With BLYP, we obtain for EuCdGeSe4 (space group Ama2) a ΔEf of -0.88 eV per atom.
Experiment gives MgWO4 (P2/c) a highest zone-centre phonon of 916.8 cm⁻¹ (wolframite, single crystal, Raman scattering). Calculations on wolframite-type MgWO4 (space group P2/c) with r²SCAN+D3 (remark: without LO-TO splitting) yield a highest Γ-point phonon frequency of 927 cm^-1.
With r²SCAN, we obtain for mullite-type Bi2Fe4O9 a ΔEf of -1.56 eV per atom.
When Bi2O3 (P21/c) is measured, the formation enthalpy is -1.19 eV/atom (monoclinic, 298 K). Calculations on alpha-bismuth oxide (space group P2_1/c, no. 14) with r²SCAN yield a ΔEf of -1.28 eV per atom.